| formula | symmetry | system | theory | remark | result | observed |
|---|---|---|---|---|---|---|
| ordered Sb2Se1.5Te1.5 | Pm | Cl_Se (site 1 of 3), 16.7% Cl | rev-vdW-DF2 | - | calculated gap between the highest occupied and lowest unoccupied levels 0.000 eV | - |
| PdPtSi2(010) | Pmc2_1 | 17.8 Å film | r2SCAN+SOC | - | work function 4.80 eV | - |
| CsRbSnF6 | P3m1 | - | PET-MAD-S 1.6+D3(BJ) (machine-learned potential) | - | K0 29 GPa | - |
| La2LuO6Sc | Pm | - | DFT (PBEsol) | - | mean atomic volume 16.0 Å^3/atom | - |
| CdPbPt | - | (110) thin film, about 9 Å thick, with Li for the outermost Cd | DFT (PBEsol) | - | work function 4.15 eV | - |
| Ta2GaC MAX phase | P63/mmc | B substituting for C, 1 in 8 | DFT (PBEsol) | doubtful | substitution energy E_sub 0.14 eV | - |
| In2O3 | Pbcn | - | DFT (PBE) | - | calculated band gap 0.74 eV | In2O3 (Ia-3): band gap 2.93 eV (single crystal, photoelectron spectroscopy) |
| Pb3Ge8C | Pm | - | DFT-LDA | - | DOS within ~0.4 eV of EF 0.296 states/eV per atom | - |
| AlBMo MAB phase(001) | - | 7.7 Å film | r2SCAN meta-GGA | - | mean nearest-neighbour distance 2.147 Å; separation of the film's two opposite outermost atomic planes 6.358 Å; minimum distance between any two atoms 1.745 Å | - |
| CoFe3Ni8 | Cmmm | Co_Fe× (next to 2 Co and 10 Ni), 24-atom cell | DFT (PBE) | - | DOS within ~0.4 eV of EF 0.917 states/eV per atom; spin polarization ratio near the Fermi energy -61.49 %; net spin magnetic moment per cell 29.88 μ_B; maximum spin magnetic moment on a single atom 2.872 μ_B | - |
| C2NbSiTa2 | I4mm | - | DFT (PBE) | - | heat of formation -0.35 eV/atom | - |
| InNaTe2 | I4/mcm | - | PET-MAD-S 1.6 (machine-learned potential) | - | heat of formation -0.76 eV/atom | - |
| Ir3Al | Pm-3m | neutral Al-on-Ir antisite, 32-atom cell, Ir-rich | PET-MAD-S 1.6 (machine-learned potential) | - | defect formation energy 0.04 eV | - |
| Se2Te2TiV | Pm | - | PBE+D3(BJ) | - | net spin moment 0.21 μB per atom | - |
| AlN4Sc2Y | P2/m | Vac_N× (next to 1 Al, 3 Sc and 2 Y), 32-atom cell, from the pure elements | DFT-LDA | - | defect formation energy 3.73 eV | - |
| Ge2SbBiSe5 | P3m1 | sheet, 1 layer | HSE06 hybrid DFT | - | calculated Eg^dir 1.071 eV | - |